crystal	symmetry	system	theory	remark	result	experimental value
(100) Mo3I8 surface	P21/c	-	r2SCAN+rVV10	-	surface energy 0.1 J/m²	-
(001) Ca3Ga2O6 surface	I4/mmm	-	DFT (r2SCAN)	-	semilocal ionisation energy 4.79 eV; semilocal electron affinity 2.57 eV	-
(100) Mn3Co4Al surface	I4/mmm	-	DFT (r2SCAN)	-	surface energy 2.4 J/m²	-
PSBr	P21/c	-	hybrid DFT (HSE06)	-	theoretical band gap 3.2 eV	-
NiGa2Se4	C2	-	DFT (r2SCAN)	-	volume 24 Å³ per atom	-
AgZnInTe3	C2221	neutral silver vacancy defect (VAg), Ag-rich conditions	r2SCAN+rVV10	-	defect formation energy 0.5 eV	-
Sr2Ge2Se5	P21/c	-	DFT (r2SCAN)	-	density 4.86 g/cm³; energy above competing phases -14 meV/atom; cohesive energy 3.91 eV/atom	density = 4.992 g/cm³ (monoclinic, calculated from lattice parameters)
Th4Ge3Se	I4/mmm	-	r2SCAN+rVV10	-	elongation of the equilibrium shape 1.03; flatness of the equilibrium shape 1; mean surface energy of the equilibrium shape 1.096 J/m²; formation energy of a 5 nm particle -0.906 eV per atom; sphericity of the equilibrium shape 0.82	-
(111) Ti4TaIr surface	P4/mmm	-	DFT (r2SCAN)	-	work function 4.2 eV	-
Ruddlesden-Popper SrLa2Al2O7	-	-	r2SCAN, of the electrons alone, at long wavelengths	-	refractive index 2.014; birefringence 0.000	-
CaHfN2	R-3m	-	hybrid DFT (HSE06)	-	complexity factor of the electrons in HSE06 4.4; electron mass in HSE06, in the lightest direction 0.30 mₑ; electron mass in HSE06, in the heaviest direction 0.32 mₑ; assured complexity factor of the electrons in HSE06 4.4; assured density-of-states mass of the electrons in HSE06 0.83 mₑ; least vertical distance from the electrons' band to the next, near its edge, in HSE06, up to 5 eV 4.96 eV	-
TiW3B4	Pmm2	-	DFT (r2SCAN)	-	energy of formation -0.6 eV per atom	-
LiNbO3-type zinc metastannate	-	-	hybrid DFT (HSE06)	-	complexity factor of the holes in HSE06 3.7; hole mass in HSE06, in the lightest direction 2.92 mₑ; hole mass in HSE06, in the heaviest direction 5.37 mₑ; least vertical distance from the holes' band to the next, near its edge, in HSE06 0.01 eV; assured complexity factor of the holes in HSE06 3.1; assured density-of-states mass of the holes in HSE06 6.18 mₑ	-
(01-15) Fe5Ge2 surface	R-3m	slab: large	DFT (r2SCAN)	-	adsorption energy of O by r2SCAN 0.069 eV	-
AuAsSe	Pnma	-	DFT (r2SCAN)	-	density 7.75 g/cm³; energy above competing phases 153 meV/atom; cohesive energy 2.92 eV/atom; states at Fermi level 0.18 per eV per atom	-
CuAu-ordered In0.5Ga0.5P	-	-	r2SCAN+rVV10	-	density 4.51 g/cm³; energy above competing phases 28 meV/atom; cohesive energy 3.60 eV/atom	-
GdAuZn2	Cmcm	-	DFT (PBEsol)	-	largest atomic moment 6.98 μB; magnetisation 1.14 T; size of the spin polarisation at Fermi level 7 %; lead of parallel spins over the best other order 6 meV per magnetic atom	-
zinc-blende boron arsenide	-	-	hybrid DFT (HSE06)	-	theoretical band gap 1.8 eV	band gap = 1.82 eV (cubic (zinc blende), single crystal, 300 K, UV-visible absorption)
(10-11) Hf2TiN surface	P63/mmc	-	DFT (r2SCAN)	-	surface energy 2.1 J/m²	-
mercury(II) cyanamide	P21/c	-	r2SCAN+rVV10	-	energy of formation 0.4 eV per atom	HgCN2 (phase not stated): formation enthalpy = 276 kJ/mol (298 K)
NaLiCdO2	P3m1	-	DFT (r2SCAN)	-	bulk modulus 77 GPa	-
YTa2N4	Cmcm	compare: mixture	RPBE	-	band gap in RPBE 0.00 eV	-
NbTe4	P4/mcc	face: (0 0 1)	a learned potential, on slabs that it relaxed and DFT didn't	-	mean surface energy of the equilibrium shape, from slabs that a learned potential relaxed and DFT didn't 0.35 J/m²; share of the equilibrium shape on its main form of face, from slabs that a learned potential relaxed and DFT didn't 40 %; flatness of the equilibrium shape, from slabs that a learned potential relaxed and DFT didn't 1; elongation of the equilibrium shape, from slabs that a learned potential relaxed and DFT didn't 1.92; sphericity of the equilibrium shape, from slabs that a learned potential relaxed and DFT didn't 0.89; share of the equilibrium shape on {001}, from slabs that a learned potential relaxed and DFT didn't 0.00 %	-
CdSnSb2	I-42d	(001) surface	r2SCAN+rVV10	-	surface energy 0.6 J/m²	-
Si6O11(C4H10N2)(OH)2	C2/c	gap: HSE06, wavelength: 589, thickness: 500	r2SCAN with independent particles and HSE06's gap	-	spread of the onset of absorption between polarisations 0.18 eV; absorption coefficient at 589 nm 0.00 per μm; limiting solar efficiency of a film 500 nm thick 0.0 %; electronic permittivity by independent particles 2.15; Abbe number 77.7	-
Sc6Sb5Te	C2/m	phosphorus interstitial defect (P_i)	r2SCAN+rVV10	with the framework broken	binding energy of one added P atom -1.98 eV	-
(22-1) PbMg15Te8S8 surface	C2	-	DFT (r2SCAN)	-	surface energy 0.4 J/m²	-
Y2ZnSe	Cmcm	(010) surface	DFT (r2SCAN)	-	work function 3.2 eV	-
CaZn2As2	P-3m1	-	HSE06 with spin-orbit coupling where it matters, at 300 K	-	density-of-states mass of the holes in HSE06 0.31 mₑ	-
ZnSnSbP	Cc	-	hybrid DFT (HSE06)	-	theoretical band gap 0.9 eV	-
ThMoSn2	Pnma	-	r2SCAN+rVV10	-	volume 24 Å³ per atom	-
Sr5Pt2Zn5	C2/m	-	DFT (r2SCAN)	-	volume 27 Å³ per atom	-